DFT results

magnesium hexafluorotitanate (R3̄); LDA; calculated widest band gap in the vicinity of the Fermi level: 4.574 eV; calculated energy of the lowest unoccupied state relative to the highest occupied state: 4.574 eV
CdSe (Pmmn), P substituting for Se (site 1 of 2), 1 in 12; HSE06; calculated widest band gap in the vicinity of the Fermi level: 1.370 eV; calculated energy of the lowest unoccupied state relative to the highest occupied state: 0.000 eV [experimental value: undoped CdSe (P63mc): band gap = 1.74 eV (300 K)]
CdInGaO4 (Cm), neutral Cd vacancy, 28-atom cell; vdW-DF-cx; calculated widest band gap in the vicinity of the Fermi level: 0.464 eV; calculated energy of the lowest unoccupied state relative to the highest occupied state: 0.000 eV
δ-lithium aluminate, zinc at the aluminum position, 1 out of 10; HSE06; calculated widest band gap in the vicinity of the Fermi level: 6.528 eV; total spin moment per cell: 1 Bohr magnetons; largest atomic spin magnetic moment: 0.229 Bohr magnetons
Ge₇SSe₃Te₃ (Cm), antimony at the germanium position (site 2 of 7), 1 out of 28; HSE06; calculated widest band gap in the vicinity of the Fermi level: 0.611 eV; calculated energy of the lowest unoccupied state relative to the highest occupied state: 0.000 eV
CaSr₂I₆, two-dimensional crystal; HSEsol; calculated widest band gap in the vicinity of the Fermi level: 5.204 eV; calculated energy of the lowest unoccupied state relative to the highest occupied state: 5.204 eV
AgNCO (Cmcm), chlorine at the oxygen position, 8.33% Cl doping; HISS; calculated widest band gap in the vicinity of the Fermi level: 3.164 eV; calculated energy of the lowest unoccupied state relative to the highest occupied state: 0.265 eV; largest atomic spin magnetic moment: 0.274 Bohr magnetons [experimental value: undoped AgNCO (Cmcm): optical gap = 4.0 eV (optical)]
NaH₂S₂O₄ (C2), selenium at the oxygen position (site 3 of 4), 12.5% Se doping; r2SCAN; calculated widest band gap in the vicinity of the Fermi level: 3.161 eV; calculated energy of the lowest unoccupied state relative to the highest occupied state: 3.161 eV
Sb₄SeTe₅ (Cm), neutral tellurium vacancy (site 2 of 5), 30-atom simulation cell; HSE06+D3; calculated widest band gap in the vicinity of the Fermi level: 0.515 eV; calculated energy of the lowest unoccupied state relative to the highest occupied state: 0.515 eV
pyrite-type zinc peroxide; DD-r2SCANH; calculated widest band gap in the vicinity of the Fermi level: 5.785 eV; calculated energy of the lowest unoccupied state relative to the highest occupied state: 5.785 eV [experimental value: ZnO2 (Pa-3): band gap = 4.5 eV (nanostructure, optical measurement)]
Zn₄CdO₅ (I4̄m2); TASK; calculated widest band gap in the vicinity of the Fermi level: 1.482 eV; calculated energy of the lowest unoccupied state relative to the highest occupied state: 1.482 eV
AlAgMg₂S₄ (I4̄2m), calcium at the magnesium position, 1 out of 16; HSE06; calculated widest band gap in the vicinity of the Fermi level: 3.487 eV; calculated energy of the lowest unoccupied state relative to the highest occupied state: 3.487 eV
PbTi₂Ba₃O₉ (Amm2), neutral oxygen interstitial, 30-atom simulation cell; WC; calculated widest band gap in the vicinity of the Fermi level: 0.812 eV; calculated energy of the lowest unoccupied state relative to the highest occupied state: 0.812 eV
Al₂Cs₂P₂S (C2/m), neutral phosphorus on the sulfur site, 35-atom simulation cell; HISS; calculated widest band gap in the vicinity of the Fermi level: 1.904 eV; calculated energy of the lowest unoccupied state relative to the highest occupied state: 1.904 eV; total spin moment per cell: 1 Bohr magnetons; largest atomic spin magnetic moment: 0.469 Bohr magnetons
alpha-Ga₄GeO₈, molybdenum at the gallium position (4-fold site), 25% Mo doping; HSE06; calculated widest band gap in the vicinity of the Fermi level: 2.317 eV; calculated energy of the lowest unoccupied state relative to the highest occupied state: 0.000 eV
SnSb2Te4 (R-3m), Na substituting for Sn, 1 in 4; HSE06; calculated widest band gap in the vicinity of the Fermi level: 0.639 eV; calculated energy of the lowest unoccupied state relative to the highest occupied state: 0.000 eV
rhombohedral lanthanum aluminate, indium at the aluminum position, 1 out of 8; TASK; calculated widest band gap in the vicinity of the Fermi level: 5.476 eV; calculated energy of the lowest unoccupied state relative to the highest occupied state: 5.476 eV [experimental value: undoped LaAlO3 (rhombohedral perovskite, R-3c): band gap = 5.5 eV (single crystal, 300 K, VUV optical absorption)]
In₂CdSeTe₃ (P1), neutral indium on the selenium site, 35-atom simulation cell; r2SCAN; calculated widest band gap in the vicinity of the Fermi level: 0.565 eV; calculated energy of the lowest unoccupied state relative to the highest occupied state: 0.000 eV
VCuAg₂Te₄ (P4̄2m); HISS; calculated widest band gap in the vicinity of the Fermi level: 1.389 eV; calculated energy of the lowest unoccupied state relative to the highest occupied state: 1.389 eV
Ruddlesden-Popper strontium orthotitanate, sodium at the titanium position, 1 out of 5; HSE12s; calculated widest band gap in the vicinity of the Fermi level: 2.447 eV; calculated energy of the lowest unoccupied state relative to the highest occupied state: 0.000 eV; total spin moment per cell: 3 Bohr magnetons; largest atomic spin magnetic moment: 0.889 Bohr magnetons [experimental value: undoped Sr2TiO4 (K2MgF4-type layered perovskite, I4/mmm): band gap = 3.46 eV (powder, diffuse reflectance spectroscopy)]
Ga₄ZnMgO₈ (C2/m), neutral oxygen vacancy (next to 3 Ga and 1 Mg), 28-atom simulation cell; HSE06; calculated widest band gap in the vicinity of the Fermi level: 2.069 eV; calculated energy of the lowest unoccupied state relative to the highest occupied state: 2.069 eV [experimental value: undoped Zn0.5Mg0.5Ga2O4 (alloy, spinel, Fd-3m): optical gap = 4.75 eV (single crystal, pseudo-direct, optical absorption)]
TiZr₂Se₆, neutral selenium vacancy in a sheet, 36-atom simulation cell; HSE06; calculated widest band gap in the vicinity of the Fermi level: 1.131 eV; calculated energy of the lowest unoccupied state relative to the highest occupied state: 0.000 eV
silver tricyanomethanide (Ima2), chlorine at the nitrogen position (site 2 of 2), 1 out of 12; evGW0@r2SCAN; calculated widest band gap in the vicinity of the Fermi level: 4.172 eV; calculated energy of the lowest unoccupied state relative to the highest occupied state: 4.172 eV
gallium(III) selenide (C2/m), neutral selenium vacancy (site 3 of 3), 30-atom simulation cell; LDA; calculated widest band gap in the vicinity of the Fermi level: 1.190 eV; calculated energy of the lowest unoccupied state relative to the highest occupied state: 1.190 eV [experimental value: undoped Ga2Se3 (phase not stated): band gap = 1.9 eV]
TiHf₃Sr₄O₁₂ (P1̄), neutral oxygen vacancy (site 1 of 6), 40-atom simulation cell; optB88-vdW; calculated widest band gap in the vicinity of the Fermi level: 2.630 eV; calculated energy of the lowest unoccupied state relative to the highest occupied state: 0.032 eV
calcium titanate-type magnesium aluminate; DD-PBE0; calculated widest band gap in the vicinity of the Fermi level: 8.699 eV; calculated energy of the lowest unoccupied state relative to the highest occupied state: 8.699 eV
Ge₆SSe₄Te (P3m1), neutral sulfur on the selenium site (site 4 of 4), 36-atom simulation cell; r2SCANh; calculated widest band gap in the vicinity of the Fermi level: 0.596 eV; calculated energy of the lowest unoccupied state relative to the highest occupied state: 0.596 eV
Ba2ZnReO6 (Fm-3m), neutral Re vacancy, 40-atom cell; PBEsol; calculated widest band gap in the vicinity of the Fermi level: 1.133 eV; calculated energy of the lowest unoccupied state relative to the highest occupied state: 0.000 eV
LiNbO3-type zinc metagermanate (R3c), cobalt at the zinc position, 1 out of 8; r2SCAN; calculated widest band gap in the vicinity of the Fermi level: 0.952 eV; calculated energy of the lowest unoccupied state relative to the highest occupied state: 0.952 eV
Li₉NS₃ (Pm3̄m), lead at the lithium position (8-fold site), 1 out of 36; HISS; calculated widest band gap in the vicinity of the Fermi level: 2.310 eV; calculated energy of the lowest unoccupied state relative to the highest occupied state: 0.000 eV
SnGa₂In₂O₈ (C2/m), neutral tin on the indium site, 39-atom simulation cell; HSE06; calculated widest band gap in the vicinity of the Fermi level: 2.901 eV; calculated energy of the lowest unoccupied state relative to the highest occupied state: 0.000 eV
VCoO₄ (C2/m); r2SCAN+rVV10; calculated widest band gap in the vicinity of the Fermi level: 1.281 eV; calculated energy of the lowest unoccupied state relative to the highest occupied state: 1.281 eV